Simulation summary

Sc2Zn15Al2 (R-3m) / isotropic Eliashberg theory in r²SCAN / superconducting transition temperature from isotropic Eliashberg theory: 0.0 K
ordered Hf0.125Zr0.875 (P-6m2) / isotropic Eliashberg theory in r²SCAN / superconducting transition temperature from isotropic Eliashberg theory: 0.9 K
B2 NiGa (Pm-3m), spin-orbit: if heavy / isotropic Eliashberg theory in r²SCAN / superconducting transition temperature from isotropic Eliashberg theory: 0.8 K
Li4BaPd2 (P42/mnm) / isotropic Eliashberg theory in r²SCAN / superconducting transition temperature from isotropic Eliashberg theory: 0.0 K
RbAg2In9 (I41/amd) / isotropic Eliashberg theory in r²SCAN / superconducting transition temperature from isotropic Eliashberg theory: 4.3 K
Nb4AlC3 MAX phase / isotropic Eliashberg theory in r²SCAN / superconducting transition temperature from isotropic Eliashberg theory: 0.3 K
Tm6RuZn5 (Cmmm) / isotropic Eliashberg theory in r²SCAN / superconducting transition temperature from isotropic Eliashberg theory: 0.2 K
Ca2InN (Cmcm) / isotropic Eliashberg theory in r²SCAN / superconducting transition temperature from isotropic Eliashberg theory: 2.9 K [observed: superconducting temperature 0.6 K (from the heat capacity's jump, on a polycrystal)]
Ti4GaAl5 (P4/m) / isotropic Eliashberg theory in r²SCAN / superconducting transition temperature from isotropic Eliashberg theory: 0.0 K
Y4AsTe3 (Cmmm) / isotropic Eliashberg theory in r²SCAN / superconducting transition temperature from isotropic Eliashberg theory: 0.0 K
TbCu4Hg (F-43m) / isotropic Eliashberg theory in r²SCAN / superconducting transition temperature from isotropic Eliashberg theory: 0.0 K
Ti5O (C2/c) / isotropic Eliashberg theory in r²SCAN / superconducting transition temperature from isotropic Eliashberg theory: 0.8 K
Sc4Ni2C5 (Pmm2) / isotropic Eliashberg theory in r²SCAN / superconducting transition temperature from isotropic Eliashberg theory: 0.0 K
rock-salt ScP (Fm-3m) / isotropic Eliashberg theory in r²SCAN / superconducting transition temperature from isotropic Eliashberg theory: 0.0 K
Sc3GeN2 (P63/mmc) / isotropic Eliashberg theory in r²SCAN / superconducting transition temperature from isotropic Eliashberg theory: 0.2 K
Ti4AlCO2 (P63/mmc) / isotropic Eliashberg theory in r²SCAN / superconducting transition temperature from isotropic Eliashberg theory: 2.9 K
Y4CdIn3 (P4/mmm) / isotropic Eliashberg theory in r²SCAN / superconducting transition temperature from isotropic Eliashberg theory: 0.0 K
Zr2Ge (I4/mcm) / isotropic Eliashberg theory in r²SCAN / superconducting transition temperature from isotropic Eliashberg theory: 0.0 K
Ho3Pt4 (R-3) / isotropic Eliashberg theory in r²SCAN / superconducting transition temperature from isotropic Eliashberg theory: 0.0 K
ordered Zr0.25Ti0.75N (R-3m) / isotropic Eliashberg theory in r²SCAN / superconducting transition temperature from isotropic Eliashberg theory: 12.2 K
Sc5Zr3N8 (R-3m) / isotropic Eliashberg theory in r²SCAN / superconducting transition temperature from isotropic Eliashberg theory: 0.4 K
SrGaGe (P63/mmc) / isotropic Eliashberg theory in r²SCAN / superconducting transition temperature from isotropic Eliashberg theory: 3.5 K
ZrTi2N (Cmmm) / isotropic Eliashberg theory in r²SCAN / superconducting transition temperature from isotropic Eliashberg theory: 0.0 K
Sr2PdAl2 (C2/c) / isotropic Eliashberg theory in r²SCAN / superconducting transition temperature from isotropic Eliashberg theory: 0.3 K
Al3Ge (Pm-3m) / isotropic Eliashberg theory in r²SCAN / superconducting transition temperature from isotropic Eliashberg theory: 7.9 K
β-strontium disilicide / isotropic Eliashberg theory in PBEsol / superconducting transition temperature from isotropic Eliashberg theory: 0.2 K [observed: superconducting temperature 3.1 K]
CaRuGe (P4/nmm) / isotropic Eliashberg theory in r²SCAN / superconducting transition temperature from isotropic Eliashberg theory: 0.0 K
TiMoB (Cmcm) / isotropic Eliashberg theory in r²SCAN / superconducting transition temperature from isotropic Eliashberg theory: 0.0 K
LaAlGe2 (P-3m1) / isotropic Eliashberg theory in r²SCAN / superconducting transition temperature from isotropic Eliashberg theory: 4.2 K
Zr4BN3 (Pm-3m) / isotropic Eliashberg theory in r²SCAN / superconducting transition temperature from isotropic Eliashberg theory: 4.9 K
Sc8Se3S4 (C2/m) / isotropic Eliashberg theory in r²SCAN / superconducting transition temperature from isotropic Eliashberg theory: 0.4 K
LiSc2O3 (Cmmm) / isotropic Eliashberg theory in r²SCAN / superconducting transition temperature from isotropic Eliashberg theory: 1.9 K